Calculated properties

With LAK, we obtain for BaGa2H2 in P-3m1 a density of states within about 0.2 eV of the Fermi level of 0.033 states/eV per atom.
Calculations on LaMg2 in Fd-3m with DFT (PBEsol) yield a density of states within about 0.2 eV of the Fermi level of 0.929 states/eV per atom.
With r2SCAN meta-GGA, we obtain for AgAuSn in R3m (on the lattice of AgInSn) a density of states within about 0.2 eV of the Fermi level of 0.318 states/eV per atom and a mean Fermi velocity of 8.498 10⁵ m/s.
Calculations on LaMg in Pm-3m (on the lattice of LaZn) with LDA (VWN) yield a density of states within about 0.2 eV of the Fermi level of 0.896 states/eV per atom and a mean Fermi velocity of 4.341 10⁵ m/s.
With DFT (PBEsol), we obtain for L12 Ir3Zr a density of states within about 0.2 eV of the Fermi level of 0.687 states/eV per atom, a mean Fermi velocity of 5.194 10⁵ m/s, a shear modulus (Hill average) of 166.7 GPa, a Young's modulus (Hill average) of 422.1 GPa, an elastic constant C11 of 446.9 GPa and an elastic constant C12 of 227.1 GPa.
With DFT (PBE), we obtain for α-germanium (-0.75% biaxial strain in the (001) plane) (remark: doubtful) a density of states within about 0.2 eV of the Fermi level of 0.025 states/eV per atom.
Experiment gives unstrained TiN (Fm-3m) a plasma energy of 7 eV. With DFT (PBEsol), we obtain for rock-salt titanium nitride (-3.6% uniaxial strain along [110]) a density of states within about 0.2 eV of the Fermi level of 0.393 states/eV per atom, a mean Fermi velocity of 7.336 10⁵ m/s, a Drude plasma energy (mean over directions) of 8.010 eV, a resistivity times mean free path, ρλ (mean over directions) of 5.901 10⁻¹⁶ Ω m², an energy relative to the unstrained cell of 18.46 meV/atom and a uniaxial stress, positive in tension of -18.06 GPa.
Calculations on CNbW in P4/nmm with r2SCAN meta-GGA yield a density of states within about 0.2 eV of the Fermi level of 0.473 states/eV per atom, a Drude plasma energy (mean over directions) of 6.585 eV, a Drude plasma energy (in the basal plane) of 6.499 eV, a Drude plasma energy (along c) of 6.753 eV, a resistivity times mean free path, ρλ (mean over directions) of 8.358 10⁻¹⁶ Ω m² and a resistivity times mean free path, ρλ (in the basal plane) of 8.804 10⁻¹⁶ Ω m².
In the lab, RuAl (Pm-3m) shows a shear modulus of 106 GPa (polycrystal, experimental column of Table 8) and a Young's modulus of 271 GPa (polycrystal, experimental column of Table 8). With DFT (PBEsol), we obtain for CsCl-type ruthenium aluminide a density of states within about 0.2 eV of the Fermi level of 0.778 states/eV per atom, a mean Fermi velocity of 5.671 10⁵ m/s, a shear modulus (Hill average) of 115.7 GPa, a Young's modulus (Hill average) of 295.5 GPa, an elastic constant C11 of 340.9 GPa and an elastic constant C12 of 161.6 GPa.
With r2SCAN meta-GGA, we obtain for beryllium (Be) in P63/mmc (at 2.5 GPa) a density of states within about 0.2 eV of the Fermi level of 0.055 states/eV per atom, a Drude plasma energy (mean over directions) of 5.935 eV, a Drude plasma energy (in the basal plane) of 6.383 eV, a Drude plasma energy (along c) of 4.919 eV, a resistivity times mean free path, ρλ (mean over directions) of 19.00 10⁻¹⁶ Ω m² and a resistivity times mean free path, ρλ (in the basal plane) of 16.80 10⁻¹⁶ Ω m².
Calculations on TiP-type zirconium monoarsenide (+1% biaxial strain in the (0001) plane) with r2SCAN meta-GGA yield a density of states within about 0.2 eV of the Fermi level of 0.337 states/eV per atom, an energy relative to the unstrained cell of 2.413 meV/atom and a mean in-plane stress, positive in tension of 1.852 GPa.
With DFT (PBE), we obtain for rock-salt LaP in Fm-3m (remark: doubtful) a density of states within about 0.2 eV of the Fermi level of 0.082 states/eV per atom.
With DFT (PBEsol), we obtain for TaW2 in I4/mmm (on the lattice of W2Mo) a density of states within about 0.2 eV of the Fermi level of 0.351 states/eV per atom, a mean Fermi velocity of 8.970 10⁵ m/s, a Drude plasma energy (mean over directions) of 7.353 eV, a Drude plasma energy (in the basal plane) of 7.517 eV, a Drude plasma energy (along c) of 7.015 eV and a resistivity times mean free path, ρλ (mean over directions) of 9.106 10⁻¹⁶ Ω m².
Calculations on LaZn in Pm-3m (-1.5% biaxial strain in the (110) plane) with revPBE yield a density of states within about 0.2 eV of the Fermi level of 1.026 states/eV per atom, a mean Fermi velocity of 4.104 10⁵ m/s, an energy relative to the unstrained cell of 2.826 meV/atom and a mean in-plane stress, positive in tension of -1.365 GPa.
With vdW-DF-cx, we obtain for gold (Au) in Fm-3m (at 3 GPa) a density of states within about 0.2 eV of the Fermi level of 0.275 states/eV per atom and a mean Fermi velocity of 13.89 10⁵ m/s.
With r2SCAN meta-GGA, we obtain for HfPdRuSi2 in I-4m2 (on the lattice of HfRuNiSi2) a density of states within about 0.2 eV of the Fermi level of 0.338 states/eV per atom, a Drude plasma energy (mean over directions) of 5.424 eV, a Drude plasma energy (in the basal plane) of 4.632 eV, a Drude plasma energy (along c) of 6.734 eV, a resistivity times mean free path, ρλ (mean over directions) of 11.85 10⁻¹⁶ Ω m² and a resistivity times mean free path, ρλ (in the basal plane) of 15.33 10⁻¹⁶ Ω m².
Calculations on B19 IrMo with PW91 yield a density of states within about 0.2 eV of the Fermi level of 0.695 states/eV per atom and a mean Fermi velocity of 5.610 10⁵ m/s.
With DFT-LDA, we obtain for Ni2Si2Zr in I4/mmm a density of states within about 0.2 eV of the Fermi level of 0.566 states/eV per atom.
With r2SCAN meta-GGA, we obtain for L11 CuPt a density of states within about 0.2 eV of the Fermi level of 0.389 states/eV per atom, a mean Fermi velocity of 7.976 10⁵ m/s, a Drude plasma energy (mean over directions) of 7.218 eV, a Drude plasma energy (in the basal plane) of 8.089 eV, a Drude plasma energy (along c) of 5.045 eV and a resistivity times mean free path, ρλ (mean over directions) of 8.099 10⁻¹⁶ Ω m².
With r2SCAN meta-GGA, we obtain for fluorite-type CoSi2 in Fm-3m (+2% uniaxial strain along [110]) a density of states within about 0.2 eV of the Fermi level of 0.326 states/eV per atom, a mean Fermi velocity of 7.731 10⁵ m/s, an energy relative to the unstrained cell of 3.647 meV/atom and a uniaxial stress, positive in tension of 4.791 GPa.
With DFT (PBE), we obtain for AlCuTi2 in P4/mmm a density of states within about 0.2 eV of the Fermi level of 0.904 states/eV per atom.
Calculations on rutile osmium dioxide (at 5 GPa) with DFT (PBE) yield a density of states within about 0.2 eV of the Fermi level of 0.476 states/eV per atom.
With DFT-LDA, we obtain for α-tin a density of states within about 0.2 eV of the Fermi level of 0.065 states/eV per atom.
With r2SCAN meta-GGA, we obtain for AlB2-type niobium diboride in P6/mmm a density of states within about 0.2 eV of the Fermi level of 0.327 states/eV per atom, a mean Fermi velocity of 8.530 10⁵ m/s, a Drude plasma energy (mean over directions) of 8.656 eV, a Drude plasma energy (in the basal plane) of 8.585 eV, a Drude plasma energy (along c) of 8.797 eV and a resistivity times mean free path, ρλ (mean over directions) of 6.024 10⁻¹⁶ Ω m².
Calculations on α-nickel(II) sulfide in P63/mmc (at 10 GPa) with r2SCAN meta-GGA yield a density of states within about 0.2 eV of the Fermi level of 0.586 states/eV per atom, a mean Fermi velocity of 3.633 10⁵ m/s, a Drude plasma energy (mean over directions) of 4.602 eV, a Drude plasma energy (in the basal plane) of 3.918 eV, a Drude plasma energy (along c) of 5.731 eV and a resistivity times mean free path, ρλ (mean over directions) of 11.04 10⁻¹⁶ Ω m².
Calculations on In2Pt in Fm-3m with WC yield a density of states within about 0.2 eV of the Fermi level of 0.379 states/eV per atom and a mean Fermi velocity of 11.31 10⁵ m/s.
With DFT (PBEsol), we obtain for dimolybdenum nitride (Mo2N) in P42/mnm a density of states within about 0.2 eV of the Fermi level of 0.705 states/eV per atom.
With DFT-LDA, we obtain for Ag3Sn in Pm-3m a density of states within about 0.2 eV of the Fermi level of 0.285 states/eV per atom.
Calculations on ScNi in Pm-3m with DFT-LDA yield a density of states within about 0.2 eV of the Fermi level of 0.620 states/eV per atom and a mean Fermi velocity of 6.287 10⁵ m/s.
With DFT (PBEsol), we obtain for ordered Ga0.5In0.5Sb in C222 a density of states within about 0.2 eV of the Fermi level of 0.384 states/eV per atom, a mean Fermi velocity of 10.84 10⁵ m/s, a shear modulus (Hill average) of 16.56 GPa, a Young's modulus (Hill average) of 45.34 GPa, a Drude plasma energy (mean over directions) of 7.638 eV and a resistivity times mean free path, ρλ (mean over directions) of 10.68 10⁻¹⁶ Ω m².
With r2SCAN meta-GGA, we obtain for AlIrNiTa in P4mm a density of states within about 0.2 eV of the Fermi level of 0.529 states/eV per atom, a mean Fermi velocity of 5.097 10⁵ m/s, a shear modulus (Hill average) of 113.8 GPa, a Young's modulus (Hill average) of 293.6 GPa, an elastic constant C11 of 373.3 GPa and an elastic constant C12 of 160.5 GPa.
With r2SCAN meta-GGA, we obtain for B2 CuSc in Pm-3m a density of states within about 0.2 eV of the Fermi level of 0.637 states/eV per atom, a mean Fermi velocity of 5.425 10⁵ m/s, a shear modulus (Hill average) of 42.95 GPa, a Young's modulus (Hill average) of 112.1 GPa, an elastic constant C11 of 141.2 GPa and an elastic constant C12 of 73.08 GPa.